Simulation summary

## CrNiF6 in R-3
GGA-PBEsol results
maximum site-projected spin moment: 1.779 μ_B

## Ti3Pt3Ge2Si in I-4m2
mBJ results
theoretical direct band gap: 1.280 eV

## TiNi2 in No. 227
r²SCAN results
mean atomic volume: 12.2 Å³ per atom

## LiVN2 in No. 122
revTPSS results
electron effective mass m*: 0.62 m₀

## ilmenite-type NiTiO3
PBEsol+U results
remark: not the ground state
magnetic moment: 0.40 μ_B/atom
observed: saturation moment per atom = 0.446 μB (in a saturating field, 1.5 K, pulsed-field magnetisation)

## Al4PAs2Sb in No. 111
GAM results
harmonic mean of the directional hole effective masses: 0.236 m₀
G_VRH: 40.59 GPa
isotropic Young's modulus in the Voigt–Reuss–Hill (VRH) scheme: 99.58 GPa
elastic modulus C11: 99.62 GPa
elastic modulus C12: 41.04 GPa

## Ba2YSbO6 in No. 148
r²SCAN results
remark: doubtful
harmonic mean of the directional hole effective masses: 1.382 m₀

## RbAg2F3 in No. 71
DFT-LDA results
formation enthalpy: -1.72 eV per atom

## Sn4Si3C in No. 156, (0001) in-plane biaxial strain of +2.25%
r²SCAN results
N(E) within ~0.2 eV of E_F: 0.087 states/eV per atom
strain energy: 11.72 meV atom⁻¹
mean in-plane stress (negative in compression): 3.287 GPa

## MnPd2Pb in No. 225
MACE-MPA-0 (machine-learned potential) results
bulk modulus: 107 GPa

## BaHfS3 in No. 12
HSE results
mean atomic volume: 25.9 Å³ per atom

## CsSrCO3F in P-6m2, +1.5% biaxial strain in the (11-20) plane, other dimensions held
GGA-PBEsol results
minimum optical phonon frequency ω_min at the Γ point (imaginary modes negative): 81.93 cm-1
⟨ε_∞⟩: 2.567
directionally averaged long-wavelength refractive index: 1.602

## Zr3C in No. 71
MS1 results
N(E) within ~0.2 eV of E_F: 0.845 states/eV per atom
Fermi-surface average of v_F: 2.885 10⁵ m/s

## Ga2Te3 in No. 44
r²SCAN results
minimum optical phonon frequency ω_min at the Γ point (imaginary modes negative): 33.15 cm-1

## Ag2GaAlS4 in I-4
r²SCAN results
bulk modulus: 70 GPa

## LiAgP2 in C2/m
HSE results
formation enthalpy: -0.26 eV per atom

## TiSnS2Se2 in No. 164, under an applied pressure of 6 GPa
HSE06+D3(BJ) results
remark: without LO-TO splitting
maximum zone-center phonon frequency (no LO-TO splitting): 398 cm-1

## HfTa5N6 in No. 187
optB86b-vdW results
mean atomic volume: 10.8 Å³ per atom

## Cs3Ag2Cl2Br3 in No. 139, +2% [110] uniaxial strain
r²SCAN results
remark: without LO-TO splitting
maximum zone-center phonon frequency (no LO-TO splitting): 193 cm-1

## SnHgSeTe in No. 186
r2SCAN+rVV10 results
theoretical direct band gap: 0.579 eV

## Cs5AgO2Te in No. 123
GAM results
electron effective mass m*: 0.47 m₀

## HfZrCB in No. 123
DFT-LDA results
elastic modulus C13: 94.46 GPa
elastic modulus C33: 459.8 GPa
elastic modulus C44: 115.8 GPa
ν_H: 0.238
longitudinal sound speed in the polycrystalline material: 6.538 km s⁻¹
isotropic aggregate V_S: 3.833 km s⁻¹

## Ga3NP2 in I-4m2, -3% uniaxial strain along [001], other dimensions held
rMGGAC results
theoretical direct band gap: 1.176 eV

## NbGeAs in I4mm
HSE results
remark: without LO-TO splitting
maximum zone-center phonon frequency (no LO-TO splitting): 234 cm-1

## RbGaC2O6 in No. 148
r²SCAN results
formation enthalpy: -1.78 eV per atom

## Ba3BrCl5 in No. 38
r²SCAN results
crystal density: 4.040 g/cm³
mean nearest-neighbor separation: 3.150 Å
lattice parameter a: 4.695 Å
b-axis length: 14.00 Å
unit-cell parameter c: 8.368 Å
Br–neighbour distance averaged over the 4 closest atoms: 3.223 Å

## KSnSe2S in No. 2
GGA-PBEsol results
electron effective mass m*: 0.53 m₀

## PbBi2O4 in R-3m
DD-r2SCANH results
theoretical direct band gap: 3.384 eV

## Al4BAs5 in No. 160
GGA-PBEsol results
formation enthalpy: -0.22 eV per atom

## ZrTeS4 in No. 10
r2SCAN+D3(BJ) results
formation enthalpy: -0.92 eV per atom

## Sr2PtAu in P4/mmm
HSE results
minimum optical phonon frequency ω_min at the Γ point (imaginary modes negative): 55.48 cm-1

## ilmenite-type ZnSiO3, under an applied pressure of 5 GPa
GGA-PBEsol results
mean atomic volume: 8.8 Å³ per atom
observed: ZnSiO3 (C2/c) at ambient pressure: volume = 11.05 Å³/atom (diffraction)